When SrMg8Zn4 (space group I4/mmm) is calculated with r²SCAN, the computed band gap is 0.00 eV. We ran G0W0 with spin-orbit coupling on Mg2CdTeSe2 (space group Imm2) and found that its computed band gap is 2.89 eV. We ran rev-vdW-DF2 on InSeS (space group P21/c, No. 14) and found that its computed band gap is 1.06 eV. We ran an optimally tuned hybrid with spin-orbit coupling on Ba3Lu2O6 (space group I4/mmm, No. 139) and found that its computed band gap is 4.64 eV. We ran r²SCAN on Ta2Ir3B5 (space group Cmcm, No. 63) and found that its computed band gap is 0.00 eV. When Ce2AuO2 (space group I4/mmm, No. 139) is calculated with HSE, the computed band gap is 0.00 eV. When CaCu2S2 (space group P-3m1, No. 164) is calculated with r²SCAN+rVV10, the computed band gap is 1.65 eV. When baddeleyite-type niobium oxynitride (start: r²SCAN) is calculated with GW (G0W0 from r²SCAN), the computed band gap is 2.55 eV. Experiment gives NbON (P21/c) a band gap of 2.1 eV (film). When Ag8Hg4FeGe3O16 (space group C2, No. 5) is calculated with HSE, the computed band gap is 1.25 eV. We ran HSE on Ag2SnSe3 (space group Cc, No. 9) and found that its computed band gap is 1.23 eV. As measured, Ag2SnSe3 (phase not stated) has a band gap of 0.81 eV (293 K, photoelectric measurements). We ran r²SCANh on NdGaSb2 (space group I-42d, No. 122) (remark: 4f levels left out) and found that its computed band gap is 0.00 eV. We ran HSEsol on Mg8Sn8Sb15F (space group C2, No. 5) and found that its computed band gap is 0.74 eV. We ran HSE on Hg3TeSe2 (space group Imm2, No. 44) and found that its computed band gap is 0.00 eV. We ran r²SCAN on Pr2CuS (space group Cmcm) (remark: 4f levels left out) and found that its computed band gap is 0.00 eV. We ran G0W0 with spin-orbit coupling on Ruddlesden–Popper Ba3Zr2O7 and found that its computed band gap is 5.21 eV. We ran HSE on ZnIn2SeS3 (space group P1, No. 1) and found that its computed band gap is 2.37 eV.